| formula | symmetry | case | method | remark | result | expt. |
|---|---|---|---|---|---|---|
| elemental ruthenium | - | - | RPBE | - | density of states N(E) averaged over approximately EF ± 0.2 eV 0.839 states/eV per atom; Fermi velocity averaged over the Fermi surface 6.541 10⁵ m/s | - |
| ordered Sn0.125Ge0.75Si0.125 | No. 160 | +2% biaxial strain in the (11-20) plane | DFT (r2SCAN) | - | density of states N(E) averaged over approximately EF ± 0.2 eV 0.020 states/eV per atom | - |
| InBPAs | No. 156 | +1.6% biaxial strain in the (10-10) plane | DFT-LDA | - | density of states N(E) averaged over approximately EF ± 0.2 eV 0.104 states/eV per atom; strain energy Es 5.614 meV per atom; mean in-plane stress (negative in compression) 3.146 GPa | - |
| B2 cobalt monosilicide | - | - | DFT (r2SCAN) | - | density of states N(E) averaged over approximately EF ± 0.2 eV 0.334 states/eV per atom; Fermi velocity averaged over the Fermi surface 3.455 10⁵ m/s; electron spin polarization in an energy window around EF -45.16 %; maximum local spin moment 0.953 μ_B | - |
| MnNbSb2 | No. 164 | - | DFT (PBE) | - | density of states N(E) averaged over approximately EF ± 0.2 eV 0.619 states/eV per atom; Fermi velocity averaged over the Fermi surface 2.876 10⁵ m/s; electron spin polarization in an energy window around EF -31.32 %; maximum local spin moment 3.275 μ_B | - |
| Pt7Rh | P4/mmm | - | DFT (PBEsol) | - | density of states N(E) averaged over approximately EF ± 0.2 eV 1.069 states/eV per atom | - |
| ordered In0.5Ga0.5As0.5Sb0.5 | No. 156 | -2.4% biaxial strain in the (0001) plane | PBE+D3 | - | density of states N(E) averaged over approximately EF ± 0.2 eV 0.143 states/eV per atom | - |
| B20 manganese silicide | - | - | DFT-LDA | - | density of states N(E) averaged over approximately EF ± 0.2 eV 0.654 states/eV per atom; electron spin polarization in an energy window around EF -42.58 %; maximum local spin moment 1.067 μ_B | ordered moment 0.4 μB (cubic B20, for Mn, helimagnetic ordered state) |
| Ti3V2CN4 | No. 160 | +3.6% shear strain between [0001] and [1-100] | DFT (PBE) | - | density of states N(E) averaged over approximately EF ± 0.2 eV 0.483 states/eV per atom | - |
| Co5Pd3 | P-6m2 | +1% uniaxial strain along [0001] | DFT (PBE) | - | density of states N(E) averaged over approximately EF ± 0.2 eV 1.089 states/eV per atom; electron spin polarization in an energy window around EF -57.24 %; maximum local spin moment 1.855 μ_B; strain energy Es 1.010 meV per atom; longitudinal stress in uniaxial tension (+) or compression (−) 2.541 GPa | - |
| PtPdSi2 | P21/m | -3% biaxial strain in the (001) plane | r2SCAN+rVV10 | - | density of states N(E) averaged over approximately EF ± 0.2 eV 0.240 states/eV per atom | - |
| PbNbO3 | No. 221 | on the lattice of PbTiO3 | DFT (r2SCAN) | - | density of states N(E) averaged over approximately EF ± 0.2 eV 0.359 states/eV per atom | - |
| PtPdGe2 | No. 31 | at 7.5 GPa | SCAN | - | density of states N(E) averaged over approximately EF ± 0.2 eV 0.232 states/eV per atom | - |
| ScAuGa | No. 186 | +1.6% biaxial strain in the (0001) plane, other dimensions held | LAK | - | density of states N(E) averaged over approximately EF ± 0.2 eV 0.608 states/eV per atom | - |
| ordered CoSi0.25Ge0.75 | No. 6 | - | DFT (r2SCAN) | - | density of states N(E) averaged over approximately EF ± 0.2 eV 0.698 states/eV per atom | - |
| ZrSeTe | No. 187 | - | revPBE | doubtful | density of states N(E) averaged over approximately EF ± 0.2 eV 0.381 states/eV per atom | - |
| TaRuCoAl | No. 99 | - | DFT (PBEsol) | - | density of states N(E) averaged over approximately EF ± 0.2 eV 0.564 states/eV per atom; Fermi velocity averaged over the Fermi surface 2.839 10⁵ m/s | - |
| ordered NiP0.5As0.5 | No. 187 | +1% biaxial strain in the (0001) plane | DFT-LDA | - | density of states N(E) averaged over approximately EF ± 0.2 eV 0.520 states/eV per atom; strain energy Es 2.473 meV per atom; mean in-plane stress (negative in compression) 2.730 GPa | - |
| AlMoN2 | P-3m1 | - | vdW-DF-C09 | - | density of states N(E) averaged over approximately EF ± 0.2 eV 0.285 states/eV per atom; Fermi velocity averaged over the Fermi surface 6.466 10⁵ m/s | - |
| V2FeSi | Fm-3m | - | LDA (VWN) | not the ground state | density of states N(E) averaged over approximately EF ± 0.2 eV 1.284 states/eV per atom; Fermi velocity averaged over the Fermi surface 2.430 10⁵ m/s; electron spin polarization in an energy window around EF 16.89 %; maximum local spin moment 1.803 μ_B | - |
| famatinite-type Cu3SbSe4 | - | +1.5% shear strain between [110] and [001] | DFT (PBEsol) | - | density of states N(E) averaged over approximately EF ± 0.2 eV 0.317 states/eV per atom | - |
| copper(I) gallium oxide | No. 99 | - | LDA+U | - | density of states N(E) averaged over approximately EF ± 0.2 eV 0.303 states/eV per atom; Fermi velocity averaged over the Fermi surface 5.638 10⁵ m/s | - |
| TiSnSe4 | - | sheet, +4% biaxial strain in its plane | DFT (PBE) | doubtful | density of states N(E) averaged over approximately EF ± 0.2 eV 0.314 states/eV per atom | - |
| PtPdSi | No. 216 | on the lattice of PtCoSi | DFT (PBEsol) | - | density of states N(E) averaged over approximately EF ± 0.2 eV 0.398 states/eV per atom; Fermi velocity averaged over the Fermi surface 6.799 10⁵ m/s; polycrystalline shear modulus in the Voigt-Reuss-Hill approximation 70.35 GPa; Hill Young's modulus EH 197.9 GPa; second-order elastic constant C11 435.8 GPa; second-order elastic constant C12 312.7 GPa | - |
| Ti2CSn MAX phase | - | +0.8% biaxial strain in the (0001) plane | DFT (PBEsol) | - | density of states N(E) averaged over approximately EF ± 0.2 eV 0.453 states/eV per atom; strain energy Es 1.921 meV per atom; mean in-plane stress (negative in compression) 2.553 GPa | - |
| Ta2MoN3 | No. 187 | - | DFT (PBEsol) | - | density of states N(E) averaged over approximately EF ± 0.2 eV 0.385 states/eV per atom; polycrystalline shear modulus in the Voigt-Reuss-Hill approximation 206.1 GPa; Hill Young's modulus EH 520.3 GPa; second-order elastic constant C11 643.3 GPa; second-order elastic constant C12 184.9 GPa; second-order elastic constant C13 220.3 GPa | - |
| Co4HfNbSi4 | Cmmm | +2.4% biaxial strain in the (010) plane, other dimensions held | DFT (PBEsol) | - | density of states N(E) averaged over approximately EF ± 0.2 eV 0.608 states/eV per atom | - |
| CsCl-type ruthenium monoaluminide | - | -1.2% biaxial strain in the (001) plane | DFT (r2SCAN) | - | density of states N(E) averaged over approximately EF ± 0.2 eV 0.739 states/eV per atom; Fermi velocity averaged over the Fermi surface 5.894 10⁵ m/s; strain energy Es 4.705 meV per atom; mean in-plane stress (negative in compression) -4.655 GPa | - |
| Zr2Ti3N5 | R-3m | at 6 GPa | revPBE | - | density of states N(E) averaged over approximately EF ± 0.2 eV 0.383 states/eV per atom | - |
| ordered Zr0.25Ti0.75Si | No. 6 | +3.6% biaxial strain in the (001) plane, other dimensions held | DFT-LDA | - | density of states N(E) averaged over approximately EF ± 0.2 eV 0.338 states/eV per atom | - |
| Sr2MoMnO6 | No. 123 | - | SCAN | doubtful | density of states N(E) averaged over approximately EF ± 0.2 eV 0.160 states/eV per atom; electron spin polarization in an energy window around EF -28.95 %; maximum local spin moment 3.185 μ_B | Sr2MoMnO6 (P21/c): ordered moment 4.17 μB (for Mn, 1.8 K, neutron powder diffraction) |
| molybdenum | - | at 4.5 GPa | MS2 | - | density of states N(E) averaged over approximately EF ± 0.2 eV 0.583 states/eV per atom; Fermi velocity averaged over the Fermi surface 8.296 10⁵ m/s | - |